Compound, Symmetry, System, expt., Functional, Remark, Volume [Å³ per atom]
InAl₃NSb₃, R3m, -, -, PET-OMat-S (machine-learned potential), -, 25.2
CuC₂N₃, Cmcm, -2% biaxial strain in the (001) plane, -, r2SCAN+D3(BJ), -, 12.4
Nb₄W, I4/m, -0.75% biaxial strain in the (001) plane, -, PBEsol, -, 17.0
Ba3Lu4O9, R3, -, volume = 16.24 Å³/atom (diffraction), MACE-MPA-0+D3(BJ) (machine-learned potential), -, 16.1
RbKSe, Pnma, -, -, r2SCAN, -, 36.1
Zr₂B, R3m, -, -, PBEsol, -, 16.5
EuZn₂GaSi, I4mm, -, -, PET-OMat-S (machine-learned potential), -, 19.1
Cu5AgSi, P4/mmm, -, -, HISS, doubtful: it relaxed to a cell whose proportions differ from the given one's by over 8%, 13.8
InGa3P3Sb, R3m, +1% biaxial strain in the (0001) plane, -, r2SCAN+SOC, -, 24.0
YNiSi, P6₃/mmc, -, -, r2SCAN, -, 18.1
BaMgAu₂V₂O₈, P3̄, -, -, PBEsol+U, -, 13.7
Cs₂Rb₂BeAsP, R3m, -, -, WC, -, 38.4
Al₅NP₃Sb, Cm, -, -, HSE06, -, 19.3
Mg3Hg2Te5, R3m, at 2 GPa, -, LDA, -, 31.5
Mg₆In₂N, Fm3̄m, -, -, r2SCAN+SOC, -, 19.1
YFBr2, Immm, -, -, r2SCAN+rVV10, -, 28.2
VWSi₂C₄, P3m1, -, -, MACE-MPA-0 (machine-learned potential), -, 11.1
Y3IrNi2Al3, P-62m, -, -, r2SCAN, -, 18.6
Ca₃AlO, Pm3̄m, +1% uniaxial strain along [110], -, HSE06, "doubtful: the k-mesh, or the interpolation on it, may be too coarse", 22.8
L12 PtAu₃, Pm3̄m, -, -, LDA, -, 16.3
CdIn₂SiAs₂P₂, Fmm2, -, -, PET-OMAD-S (machine-learned potential), -, 24.5
AgAlSe₂, P4̄m2, +1.5% biaxial strain in the (001) plane, unstrained AgAlSe2 (I-42d): volume = 23.83 Å³/atom (diffraction), r2SCAN+SOC, -, 24.8
Ti₂ZrC₃, Immm, -, -, rMS-RPBEl, -, 11.2
CF5NS2, P-1, at 1 GPa, CF5NS2 (P-1) at ambient pressure: volume = 15.72 Å³/atom (diffraction), HSE06+D3(BJ), -, 14.2